- sodalite-type LaB$_3$C$_3$: PBE mean atomic volume 8 Å3/atom
- BeB$_2$S$_4$ (No. 7): HSEsol mean atomic volume 14 Å3/atom
- FeSbO2F2 (C2/c): r2SCAN+U mean atomic volume 13 Å3/atom; vs lab value: volume = 13.15 Å³/atom (293 K, diffraction)
- Mg$_7$Ni$_5$O$_9$(OH)$_3$F$_3$ (No. 156): r2SCAN+U mean atomic volume 10 Å3/atom
- AcThTaO6 (Cmc21): r2SCAN mean atomic volume 15 Å3/atom
- TlLaSe2 (R-3m): HSEsol mean atomic volume 31 Å3/atom
- BaIrSbF (No. 129): r2SCAN mean atomic volume 23 Å3/atom
- AgCoS$_2$ (No. 194): r2SCAN+rVV10 mean atomic volume 17 Å3/atom
- Ba2CdAlSi2 (Pmm2): r2SCAN mean atomic volume 29 Å3/atom
- BiCl$_3$ (No. 148): r2SCAN+D4 mean atomic volume 32 Å3/atom; vs lab value: BiCl3 (Pna21): volume = 27.58 Å³/atom (diffraction)
- H$_3$B$_7$O$_9$ (No. 146): PBE mean atomic volume 27 Å3/atom
- CeFe4As12 (Im-3), no spin: r2SCAN mean atomic volume 17 Å3/atom
- YNi$_3$Al$_2$ (No. 191): PBE mean atomic volume 15 Å3/atom
- KBiFe$_2$O$_5$ (No. 146): r2SCAN+U mean atomic volume 15 Å3/atom
- InCu₂Tm (Fm3̄m, #225): r2SCAN mean atomic volume 17 Å3/atom; vs lab value: volume = 17.25 Å³/atom (diffraction)
- Cs3LiCl4 (Amm2): r2SCAN+rVV10 mean atomic volume 34 Å3/atom
- MgMnO$_3$ (No. 161): r2SCAN+U mean atomic volume 9 Å3/atom
- Cr$_2$O$_5$ (No. 12): r2SCAN+U mean atomic volume 13 Å3/atom
- RbSrSb (No. 129): r2SCAN mean atomic volume 46 Å3/atom
- HfTiNi2Si2 (P21/m): PBE mean atomic volume 14 Å3/atom
- Tm$_3$ScO$_6$ (No. 148): PBE mean atomic volume 14 Å3/atom
- Mg$_4$Ir$_4$BP (No. 5), spin polarization neglected: r2SCAN mean atomic volume 16 Å3/atom
- RbAlMo$_2$O$_8$ (No. 147): r2SCAN mean atomic volume 17 Å3/atom
- MnFeCo$_2$B$_2$ (No. 42): r2SCAN mean atomic volume 9 Å3/atom
- K4HgO2F2 (I4/mmm): r2SCANh mean atomic volume 20 Å3/atom
- PbVO$_3$ (No. 62): r2SCAN+U mean atomic volume 12 Å3/atom; vs lab value: PbVO3 (P4mm): volume = 13.49 Å³/atom (293 K, diffraction)
- MnSiTeO$_6$ (No. 149): r2SCAN+U mean atomic volume 11 Å3/atom
- HgCdTe$_2$ (No. 55): r2SCAN+rVV10 mean atomic volume 34 Å3/atom
- BaThO$_3$ (No. 62): r2SCAN mean atomic volume 17 Å3/atom; vs lab value: BaThO3 (Pm-3m): volume = 17.98 Å³/atom (diffraction)
- Na$_3$GeO$_3$ (No. 148): r2SCAN mean atomic volume 15 Å3/atom
- NaAlTe$_2$ (No. 33): PBE mean atomic volume 35 Å3/atom
- B2 NiBe: r2SCAN+rVV10 mean atomic volume 9 Å3/atom